First-principles data

DFT-r2SCAN predicts that Sc5Co2Pd (I4/mcm) has a largest spin moment within a sphere of 0.68 μB. DFT-r2SCAN gives monoclinic Sc6CuIn3 (P2_1/m, #11) a largest spin moment within a sphere of 0.44 μB. DFT-r2SCAN gives triclinic MnNi4Zn7 (P-1, #2) a largest spin moment within a sphere of 3.62 μB. DFT-r2SCAN gives orthorhombic GdTa3O9 (Pnma, #62) a largest spin moment within a sphere of 6.89 μB and a best other order less best altermagnet of -0.1 meV per magnetic atom. r2SCAN+U+rVV10 gives hexagonal molybdenum(III) iodide (P6_3/mcm, #193) a largest spin moment within a sphere of 2.47 μB, a mean spin splitting in the top 1 eV of filled states of 0.035 eV, a mean spin splitting in the bottom 1 eV of empty states of 0.083 eV and a best other order less best altermagnet of 0.1 meV per magnetic atom. DFT-r2SCAN gives monoclinic MnSc2Se2S2 (Cm, #8) a largest spin moment within a sphere of 4.30 μB. DFT-r2SCAN gives monoclinic LiTlIrF6 (C2/c, #15) a largest spin moment within a sphere of 0.50 μB. DFT-r2SCAN predicts that orthorhombic AgNpZrS4 (Imma, #74) has a largest spin moment within a sphere of 3.52 μB and a best other order less best altermagnet of -8.1 meV per magnetic atom. r2SCAN+U+rVV10 predicts that cubic thallium manganese trichloride has a largest spin moment within a sphere of 4.42 μB. As measured, TlMnCl3 (phase not stated) has an ordered moment of 4.7 μB (for Mn, 77 K). DFT-r2SCAN gives orthorhombic RhRuO4 (Cmmm, #65) a largest spin moment within a sphere of 0.38 μB. DFT-r2SCAN gives orthorhombic Zr5Co2Bi2 (Cmce, #64) a largest spin moment within a sphere of 0.63 μB and a best other order less best altermagnet of -0.1 meV per magnetic atom. r2SCAN+U gives orthorhombic NpO2Cl2 (Pnma, #62) a largest spin moment within a sphere of 0.79 μB and a best other order less best altermagnet of -0.9 meV per magnetic atom. r2SCAN+U gives orthorhombic CaCuPu2O8 (Cmmm, #65) a largest spin moment within a sphere of 1.93 μB. DFT-r2SCAN gives monoclinic Mn4RhS8 (C2/m, #12) a largest spin moment within a sphere of 3.63 μB. DFT-r2SCAN gives tetragonal NbMnAu2 (P4/mmm, #123) a largest spin moment within a sphere of 4.19 μB. r2SCAN+rVV10 predicts that monoclinic CsLuFeSe3 (P2_1/m, #11) has a largest spin moment within a sphere of 3.35 μB. DFT-r2SCAN gives orthorhombic Sc4CoRh3 (Pmmm, #47) a largest spin moment within a sphere of 1.33 μB. DFT-r2SCAN gives tetragonal Ti5GaSn2 (I4/mcm, #140) a largest spin moment within a sphere of 0.55 μB and a best other order less best altermagnet of -8.5 meV per magnetic atom. r2SCAN+U gives orthorhombic Sr2Cu2GaAlO7 (Ima2, #46) a largest spin moment within a sphere of 0.62 μB, a mean spin splitting in the top 1 eV of filled states of 0.017 eV, a mean spin splitting in the bottom 1 eV of empty states of 0.012 eV and a best other order less best altermagnet of 0.0 meV per magnetic atom. DFT-r2SCAN predicts that L12 MnPd3 has a largest spin moment within a sphere of 4.18 μB. In the lab, MnPd3 (I4/mmm) shows an ordered moment of 4 μB (powder, for Mn, neutron diffraction). r2SCAN+U+rVV10 predicts that monoclinic CoBr2·2H2O (C2/m, #12) has a largest spin moment within a sphere of 2.56 μB. DFT-r2SCAN predicts that orthorhombic La2FePdSi4 (Amm2, #38) has a largest spin moment within a sphere of 2.40 μB. DFT-r2SCAN gives Fe10ZnAl5 (I422) a largest spin moment within a sphere of 2.74 μB and a best other order less best altermagnet of -231 meV per magnetic atom. r2SCAN+U gives triclinic MnNb4O12 (P1, #1) a largest spin moment within a sphere of 2.54 μB. r2SCAN+U+rVV10 predicts that monoclinic Cr2BrCl3 (Pm, #6) has a largest spin moment within a sphere of 3.45 μB. r2SCAN+U+rVV10 predicts that monoclinic InCrBr3 (P2_1/c, #14) has a largest spin moment within a sphere of 3.55 μB and a best other order less best altermagnet of -2.0 meV per magnetic atom. DFT-r2SCAN gives tetragonal Ti6MnCu (I4/mmm, #139) a largest spin moment within a sphere of 0.53 μB. r2SCAN+U predicts that monoclinic Ag3Cr(PO4)2 (C2/m, #12) has a largest spin moment within a sphere of 2.44 μB. r2SCAN+U gives trirutile Cr2TeO6 a largest spin moment within a sphere of 2.40 μB and a best other order less best altermagnet of -7.8 meV per magnetic atom. In the lab, it shows an ordered moment of 2.5 μB (tetragonal, for Cr, neutron diffraction). r2SCAN+U predicts that Mg14CoFeO16 (Pmmm) has a largest spin moment within a sphere of 3.42 μB. DFT-r2SCAN gives tetragonal Sr2Fe2OSe2F2 (I4/mmm, #139) a largest spin moment within a sphere of 3.22 μB and a best other order less best altermagnet of -46 meV per magnetic atom. r2SCAN+rVV10 gives orthorhombic CuInNpSe3 (Cmcm, #63) a largest spin moment within a sphere of 3.10 μB and a best other order less best altermagnet of -5.4 meV per magnetic atom.